With hybrid DFT (HSE06), we obtain for MnSi2 [P6422] a calculated band gap of 0.00 eV. Calculations on ZrHfPbBaO6 [#8] with hybrid DFT (HSE06) yield a calculated band gap of 4.78 eV. Calculations on Ca2TiO4 [I4/mmm] with M06-SX yield a calculated band gap of 4.05 eV. With PBEsol+SOC, we obtain for Ag3Cu [I4/mmm] a calculated band gap of 0.00 eV. With hybrid DFT (HSE06), we obtain for wurtzite BP (-3.6% [0001] uniaxial strain, lateral dimensions fixed) a calculated band gap of 1.76 eV. As measured, unstrained BP (F-43m) has a band gap of 2.2 eV (powder, optical spectroscopy). With PBEsol0, we obtain for ZnCdMgO3 [#156] (pressure: 10 GPa) a calculated band gap of 2.68 eV. Calculations on ZnO [#156] (+2.4% (0001) biaxial strain) with DFT (LDA) yield a calculated band gap of 0.61 eV. As measured, unstrained ZnO (P63mc) has a band gap of 3.2 eV (bulk). With hybrid DFT (HSE06), we obtain for Cd2GeTe4 [#82] a calculated band gap of 1.32 eV. Calculations on Ru2Ni [#164] (at the lattice parameters of NiCu2) with HSEsol yield a calculated band gap of 0.00 eV. Calculations on Ag2SiSe3 [#15] (at the lattice parameters of Ag2SiS3) with DFT (LDA) (remark: doubtful: the k-points may have missed a band edge, or a crossing of bands) yield a calculated band gap of 0.29 eV. With GW (G0W0@HSE06), we obtain for wurtzite ZnSe [#186] (+1% (11-20) biaxial strain) a calculated band gap of 2.84 eV. Measurements on unstrained ZnSe (wurtzite, P63mc) find a band gap of 2.83 eV. With AM05, we obtain for LaPtGe2Al [I4mm] a calculated band gap of 0.00 eV. Calculations on Al2Ga2As3Sb [#35] (+3% [010] uniaxial strain, lateral dimensions fixed) with hybrid DFT (HSE06) yield a calculated band gap of 0.93 eV. With DSH, we obtain for Ag2Cs3I [#123] a calculated band gap of 0.59 eV. With HSEsol, we obtain for AlLu [#221] a calculated band gap of 0.00 eV. Calculations on HfBa6O8 [#225] with HSEsol yield a calculated band gap of 3.73 eV. Calculations on hexagonal-diamond Ge [#194] (-1.2% (11-20) biaxial strain) with vdW-DF3-opt2 yield a calculated band gap of 0.00 eV. Calculations on BiSbSTe2 [Cm] (+2% uniaxial strain along [010]) with mBJ yield a calculated band gap of 0.63 eV. Calculations on CoPt2Ni [P2/m] (+2.4% biaxial strain in the (001) plane, other dimensions held) with PBEsol+DMFT yield a calculated band gap of 0.00 eV. Calculations on tetragonal SiS2 [I-42d] with r2SCAN+D3(BJ)-ATM yield a calculated band gap of 3.40 eV. With HSEsol, we obtain for SnZnPbTe3 [#44] (at the lattice parameters of PbCdSnTe3) a calculated band gap of 0.00 eV. With PBE0, we obtain for BaSeCl [#71] a calculated band gap of 3.01 eV. With DD-r2SCANH, we obtain for Ni2SiO4 [#227] a calculated band gap of 4.92 eV. With hybrid DFT (HSE06), we obtain for Cd3Pt6CoNi2 [C2/m] a calculated band gap of 0.00 eV.